Ag2O3 (space group Fdd2), -1.5% uniaxial strain along [001] by AM05 → volume 12.5 Å³/atom; vs lab value: unstrained Ag2O3 (Fdd2): volume 12.36 Å³/atom (diffraction)
RbNaS (rubidium sodium sulfide) (space group P-6m2, hexagonal) by SCAN+rVV10 → volume 29.1 Å³/atom; vs lab value: RbNaS (P4/nmm): volume 27.78 Å³/atom (diffraction)
Pt7Te (platinum telluride) (space group Fm-3m, cubic) by GGA-PBEsol → volume 15.8 Å³/atom
Ru5Ge (ruthenium germanide) (space group P2/m, monoclinic), uniaxial [010] strain of +2% by r²SCAN → volume 13.9 Å³/atom